Computed values

AuBe in Pm3̄m; DFT (PBEsol); elastic tensor component C44 66.98 GPa; νH 0.355; speed of sound (longitudinal, polycrystalline) 4.191 km/s; transverse sound velocity vt of the polycrystalline aggregate 1.986 km/s; θD from elastic constants 286.3 K [experimental value: AuBe (B20 (FeSi type), P213): Debye temperature = 295 K (calorimetric, low-temperature heat capacity)]
3C-SiC in F-43m, +4.5% biaxial strain in the (110) plane, other dimensions held; DFT (PBE); CBM effective mass 0.30 m0 [experimental value: unstrained SiC (3C, F-43m): electron mass = 0.32 m_e (conductivity)]
Au; DFT (PBEsol); V/N 17.0 Å³ per atom [experimental value: volume = 16.96 Å³/atom (diffraction)]
ordered Cd₀.₅Zn₀.₅S in P4̄m2, at 2 GPa; PBEsol+D3(BJ)+SOC; hole conductivity effective mass (directional harmonic mean) 0.354 m0
2H-NbLiS₂, at 6 GPa; DFT (PBEsol); volumetric change -5.861 %
Au₂Na in Fd3̄m; revPBE+D3(BJ); DOS within ~0.2 eV of EF 0.226 states/eV per atom
nickeline (NiAs), +0.75% uniaxial deformation along [0001]; optB88-vdW; theoretical band gap 0.00 eV [experimental value: unstrained NiAs (niccolite, P63/mmc): band gap = 0 eV (metallic, no gap)]
Nb; DFT (PBEsol); calculated density 8.808 g/cm3; average nearest-neighbor distance 2.834 angstrom; cell parameter a 3.272 angstrom; Nb-site bond length averaged over the 8 nearest neighbours 2.834 angstrom [experimental value: density = 8.55 g/cm³ (cubic), a = 3.302 Å]
MoP in P-6m2; DFT-LDA; V/N 14.0 Å³ per atom [experimental value: volume = 14.35 Å³/atom (diffraction)]
HgBaO₂ in R3̄m; r2SCANh; theoretical minimum vertical band gap 3.773 eV
NiCoSi₄ in P4/mmm; PET-OMAD-S (machine-learned potential); V/N 12.7 Å³ per atom
Al2AsSb in P-4m2; PBEsol+SOC; CBM effective mass 0.12 m0